First-principles data

When a sheet of Ga2TeS is calculated with GGA-PBEsol, the lattice parameter along the a axis is 3.829 Å, the average nearest-neighbour interatomic distance is 2.470 Å, the thickness between the outermost atoms is 4.800 Å and the mean bond length at the S site for 3-fold coordination is 2.418 Å.
We ran revPBE on ditantalum silicide (No. 140) and found that its mean density of states in a window of roughly ±0.4 eV centred on EF is 0.593 states/eV per atom.
When a Ga atom occupying a Si lattice site (3-fold site) in C3 Ge1 Si2 (No. 156) (1 in 8) is calculated with WC, the theoretical widest gap in the density of states around EF is 0.544 eV and the theoretical gap between the highest occupied and lowest unoccupied levels is 0.000 eV.
When InGaN₂ (indium gallium nitride) (No. 31) is calculated with CHGNet 0.3.0 (machine-learned potential), the B0 is 135 GPa.
When a neutral Ir vacancy (site 2 of 2) in IrO2 (Cmmm) (under +1% of biaxial strain in the (110) plane, 24-atom cell, O-rich) is calculated with r²SCAN (remark: doubtful: it includes the strain energy of another functional's geometry), the defect formation enthalpy ΔHf is 1.56 eV.
We ran SevenNet-l3i5 (machine-learned potential) on a (100) slab of InGa₄As₅ (indium gallium arsenide) (No. 44) (4.1 Å film) and found that its surface formation energy is 0.43 J m-2.
We ran r²SCAN on Cl1 O8 Y6 (No. 2) (middle pair) and found that its pair interaction energy (negative = attractive) is -1.116 eV.
We ran GGA-PBEsol on WTiO₄ (tungsten titanium oxide) (No. 44) and found that its lattice parameter along the a axis is 3.998 Å, its b-axis lattice constant is 6.545 Å, its c is 7.361 Å, its density ρ is 5.099 g/cm^3, its average nearest-neighbour interatomic distance is 1.872 Å and its shortest interatomic distance is 1.831 Å.
When MnFeCoGa (F-43m) is calculated with GGA-PBEsol, the lattice parameter along the a axis is 5.623 Å. Experiment gives it a = 5.811 Å (300 K, powder X-ray diffraction).
When a neutral Mg-on-Lu antisite in intermetallic MgLuIn₃Ga₃ (No. 115) (32-atom cell, from the pure elements) is calculated with GGA-PBEsol (remark: doubtful), the defect formation enthalpy ΔHf is 1.33 eV.
We ran PET-MAD-S 1.6 (machine-learned potential) on neutral H at an interstitial site in ruthenium(III) bromide (No. 193) (24-atom cell, Ru-rich) (remark: doubtful: it includes the strain energy of another functional's geometry) and found that its defect formation enthalpy ΔHf is 0.70 eV.
We ran GGA-PBE on a (010) slab of HfSnO₄ (hafnium tin oxide) (No. 14) (7.2 Å film) and found that its theoretical bandgap is 2.34 eV.